Au2In2Sb (P3m1, trigonal), at 1 GPa
functional: BEEF-vdW
calculated VBM–CBM gap: 0.00 eV

CaMgMo2N6 (P1, triclinic)
functional: HSE06@PBE
calculated VBM–CBM gap: 1.12 eV

GaAl4NAs4 (Imm2)
functional: DFT-HSE06
calculated VBM–CBM gap: 0.54 eV

NbW4Si3C8 (P3m1)
functional: DFT-HSE06
calculated VBM–CBM gap: 0.00 eV

C2H6Zn (P21/c, monoclinic), on the lattice of C2H6Cd
functional: optB88-vdW
calculated VBM–CBM gap: 4.14 eV

Ag2GeS3 (Cmc21, orthorhombic), +1.6% biaxial strain in the (100) plane
functional: GW (G0W0@r2SCAN)
calculated VBM–CBM gap: 1.52 eV
measured: unstrained Ag2GeS3 (Cmc21): band gap 1.98 eV (optical absorption edge)

Li2Ba2PBi (P-6m2, hexagonal)
functional: PBE0
calculated VBM–CBM gap: 1.79 eV

CaZn2O3 (P3m1, trigonal), at 3 GPa
functional: HSE06@PBE
calculated VBM–CBM gap: 3.01 eV

wolframite-type MgWO4 (P2/c), -0.5% biaxial strain in the (001) plane
functional: DFT-HSE06
calculated VBM–CBM gap: 4.89 eV
measured: unstrained MgWO4 (wolframite, monoclinic, P2/c): band gap 4.06 eV

InSbS4 (P-1, triclinic), on the lattice of InSbSe4
functional: DFT-PBEsol
calculated VBM–CBM gap: 0.00 eV

PtSi (P63/mmc)
functional: DFT-HSE06
calculated VBM–CBM gap: 0.00 eV
measured: PtSi (B31, Pnma): band gap 0 eV (a metal, no gap)

MnFeNi6 (P4/mmm)
functional: PBEsol+DMFT
calculated VBM–CBM gap: 0.00 eV

Pb2RuTaO6 (P4/mmm, tetragonal), +2% biaxial strain in the (110) plane
functional: PBEsol+DMFT
calculated VBM–CBM gap: 0.00 eV

θ-manganese mononitride
functional: LAK
calculated VBM–CBM gap: 0.00 eV

β-cristobalite SiO2 (I-42d)
functional: DD-RSH-CAM
calculated VBM–CBM gap: 11.23 eV
measured: SiO2 (phase not stated): band gap 9.0 eV (indirect)

LuAu2O4 (I41/a, tetragonal)
functional: DFT-PBEsol
calculated VBM–CBM gap: 0.00 eV

C2N2Te3 (Pnma, orthorhombic)
functional: r2SCAN+rVV10
calculated VBM–CBM gap: 1.70 eV

Sr3Sc4O9 (R3)
functional: DFT-HSE06
calculated VBM–CBM gap: 5.44 eV

Cu3AlGa2Te6 (P31m)
functional: DFT (LDA)
calculated VBM–CBM gap: 0.00 eV

CsMg2Cd2As3 (P4mm)
functional: v2-sregTM
calculated VBM–CBM gap: 1.19 eV

Y5NiSe4 (I4/m, tetragonal), +2.4% biaxial strain in the (001) plane
functional: DFT (LDA)
calculated VBM–CBM gap: 0.00 eV

Cs2SrSnGeTe4 (Cm)
functional: ωB97X
calculated VBM–CBM gap: 4.99 eV

Nb5Ga2C3 (R-3m)
functional: DFT-r2SCAN
calculated VBM–CBM gap: 0.00 eV

PuRhAl (P-62m, hexagonal)
functional: DFT-HSE06
remark: not the ground state; doubtful: it relaxed to a cell whose proportions differ from the given one's by over 8%
calculated VBM–CBM gap: 0.00 eV